DFT results

At the r2SCAN+rVV10 level, C16H14IN3Se2 (space group P1, no. 1) shows a m_e* of 3.51 m_e. Experiment gives unstrained TiO2 (I41/amd) a volume of 11.37 Å³/atom (298 K, diffraction). According to PET-OMat-S (machine-learned potential), anatase titanium dioxide (space group I4_1/amd, no. 141) (-2% biaxial strain in the (001) plane) has an average volume per atom of 11.6 A^3/atom. At the SevenNet-l3i5 (machine-learned potential) level, MgTi2Pt9 (space group P4/mmm) shows an average volume per atom of 15.5 A^3/atom. At the HSE level, the Ta-Nb-Mo compound TaNb2Mo8 (space group C2/m, no. 12) (-1% biaxial strain in the (001) plane) shows a computed bandgap of 0.00 eV. According to r²SCAN, the Sr-Ag compound SrAg3 (space group Pmmn, no. 59) has a mass per unit volume of 7.017 g/cm3, a mean nearest-neighbour (NN) spacing of 2.947 Å, a lattice parameter a of 4.763 Å, a lattice parameter b of 6.763 Å, a c of 6.042 Å and a minimum nearest-neighbour distance for Ag of 2.822 Å. According to HSE, Pt3Ni5Ge3Si5 (space group Cm, no. 8) (at 9 GPa) has an average volume per atom of 12.9 A^3/atom. At the LDA level, the Ta-Mn-Ga compound TaMn2Ga (space group P4/mmm, no. 123) (+2.4% biaxial strain in the (001) plane) shows an average volume per atom of 13.0 A^3/atom. According to GGA-PBEsol, NbVO5 (niobium vanadium oxide) (space group P4/nmm, no. 129) has a direction-averaged hole mass m_h (harmonic mean) of 2.030 m_e. According to LDA, the Ti-Fe-Rh compound Ti4FeRh (space group P4/mmm, no. 123) has a density of electronic states g(E) within roughly 0.2 eV on either side of the Fermi level of 0.867 states/eV per atom. At the r²SCAN level, β-Li3TaO4 (space group C2/c) (+2% uniaxial strain along [001], other dimensions held) (remark: doubtful) shows a m_e* of 1.69 m_e. At the r2SCAN+rVV10 level, Ga4N2PSb (space group R3m, no. 160) shows a mass per unit volume of 5.556 g/cm3, a mean nearest-neighbour (NN) spacing of 2.137 Å, a lattice parameter a of 3.283 Å, a c of 44.16 Å and a first-shell ⟨d⟩ at the Ga site of 2.064 Å. According to MACE-MPA-0 (machine-learned potential), the La-Ni-Zn-Al compound La2Ni4ZnAl3 (space group P-4m2, no. 115) (remark: without LO-TO splitting) has a highest optical phonon frequency at Γ of 287 cm-1. At the WC level, KMg4As3 (potassium magnesium arsenide) (space group R-3m, no. 166) (on the lattice of KMg4Sb3) shows a computed bandgap of 0.25 eV. At the MACE-MPA-0 (machine-learned potential) level, Pb3SiO (space group Pm-3m) shows an arithmetic mean of the Voigt and Reuss shear moduli of 18.14 GPa, a VRH Young's modulus of 50.31 GPa, a C11 of 114.1 GPa, a C12 of 53.74 GPa, a C44 of 12.74 GPa and a Voigt-Reuss-Hill Poisson ratio ν_VRH of 0.387. At the PET-OMat-S (machine-learned potential) level, Sc2MnCdC (scandium manganese cadmium carbide) (space group P4/mmm, no. 123) (remark: not the ground state) shows an arithmetic mean of the Voigt and Reuss shear moduli of 70.91 GPa, a VRH Young's modulus of 173.3 GPa, a C11 of 221.4 GPa, a C12 of 14.57 GPa, a C13 of 52.29 GPa and a C33 of 266.0 GPa. According to r²SCAN, LiGa3As2Se2 (space group P-4m2, no. 115) has an E_f of -0.74 eV/atom.